compound	symmetry	system	method	result	measured
CaO2	I4/mmm, no. 139	8 GPa	DFT-r2SCAN	cell volume per atom 11 A^3/atom	-
TiRuNi3Ga3	Amm2, no. 38	-	DFT-r2SCAN	cell volume per atom 13 A^3/atom	-
B4P3Bi	I-42m, no. 121	-	PET-OMAD-S (machine-learned potential)	compression modulus 140 GPa	-
PdCoO2 delafossite	-	shear strain of +1.2% between the [1-100] and [0001] directions	MACE-MPA-0 (machine-learned potential)	E_strained − E_unstrained 0.087 meV/atom; shear stress τ 0.215 GPa	-
ZrMoNi2Ge4	P4mm, no. 99	-	DFT-PBEsol	magnetic moment per atom 0.0 μ_B/atom	-
C15 ZrCo2	Fd-3m, no. 227	(001) plane strained biaxially by +1.5%	EAM (force field)	cell volume per atom 14 A^3/atom	unstrained ZrCo2 (Fd-3m): volume 13.89 Å³/atom (diffraction)
AgCu2Cl4	P-42m	-	GFN1-xTB (tight binding)	G_VRH 5.32 GPa; Young's modulus (Voigt–Reuss–Hill average) 14.66 GPa; second-order elastic constant C11 24.57 GPa; second-order elastic constant C12 17.60 GPa; second-order elastic constant C13 17.71 GPa; second-order elastic constant C33 25.34 GPa	-
Nb5VCoAg	Pmm2, no. 25	-	DFT-PBEsol	cell volume per atom 16 A^3/atom	-
C6H8N2	P21/c	at 1.5 GPa	GW (G₀W₀@r2SCAN)	calculated minimum vertical band gap 5.262 eV	-
TiIr2	Fd-3m, no. 227	-	DFT-r2SCAN	E_form -0.4 eV atom⁻¹	-
ordered Ta0.5Nb0.5Au4Ag	P4/mmm, no. 123	-	r2SCAN-L	D(E) averaged from about 0.4 eV below to about 0.4 eV above E_F 0.461 states/eV per atom	-
kesterite Cu2ZnSnS4	-	-	DFT-HSE06	conduction-band effective mass 0.18 m_e	-